trigonal ordered In0.5Ga0.5Sb (space group P3m1) by DFT (PBE) (remark: doubtful: it includes the strain energy of another functional's geometry) -> ΔE_f -0.11 eV atom⁻¹
rhombohedral ordered CdSe0.5Te0.5(11-20) slab (space group R3m), 9.1 Å film by bond-order (force field) -> surface energy 0.62 J/m2
TaWGe2Si2 (space group Amm2) by DFT-LDA -> N(E) within ~0.2 eV of E_F 0.261 states/eV per atom
NbSSe (space group P-6m2), Cl substituting for Se, 1 in 8 by GFN1-xTB (tight binding) -> N(E) within ~0.4 eV of E_F 0.921 states/eV per atom
tetragonal Li2PbGeS4(100) slab (space group I-42m), 16.2 Å film by HSE06@PBE -> E_vac − E_CBM 4.05 eV
monoclinic SnSSe (space group Pm) by PBE+D3 -> conduction-band effective mass 0.53 m_e
monoclinic indium telluride InTe(010) slab (space group C2/m), 8.9 Å film by PBE+D3(BJ) -> ionisation energy 4.92 eV
trigonal ordered In0.5Ga0.5N (space group P3m1) by DFT-LDA -> theoretical max. energy gap near E_F 0.339 eV, theoretical occupied-unoccupied gap 0.339 eV; vs experiment: In0.5Ga0.5N (alloy, wurtzite, P63mc): band gap = 1.75 eV (film, 295 K, optical absorption)
ε-FeSi-type NiSi, neutral Ni on the Si site (Ni_Si), 32-atom cell, Ni-rich by DFT (PBEsol) -> defect formation enthalpy ΔH_f -2.32 eV
monoclinic zirconium tin sulfide ZrSn3S8 (space group P2/m), nanosheet, 2 layers by PBE+D3(BJ) -> E_vac − E_CBM 5.85 eV
rhombohedral ordered Mg0.5Zn0.5Te(11-20) slab (space group R3m), 11.0 Å film by DFT (PBEsol) -> ionisation energy 5.46 eV
ZrN (space group P63/mmc), (10-10) surface, 11.0 Å film by DFT (r2SCAN) (remark: doubtful: it includes the strain energy of another functional's geometry) -> surface energy 2.22 J/m2
rhombohedral SrPb3S2Se2 (space group R-3m), Ag-for-Sr substitution (Ag_Sr), 1 in 4 by DFT (PBEsol) -> lattice parameter a 4.217 Å, lattice parameter c 41.68 Å, avg. dopant–NN distance (6 neighbors) 2.924 Å, atomic volume change ΔΩ/Ω_0 -2.634 %
orthorhombic copper zinc oxide CuZnO2(110) slab (space group Pmma), 5.9 Å film by DFT (PBEsol) -> theoretical E_g 0.00 eV
monoclinic GeSiN2O(100) slab (space group P21), 4.8 Å film by HSEsol -> E_vac − E_CBM 3.67 eV
tetragonal intermetallic RuNi(101) slab (space group P4/mmm), 6.4 Å film by DFT (PBE) -> mean nearest-neighbor separation 2.541 Å, film thickness measured between the outermost atomic centers 4.136 Å, shortest nearest-neighbor distance 2.538 Å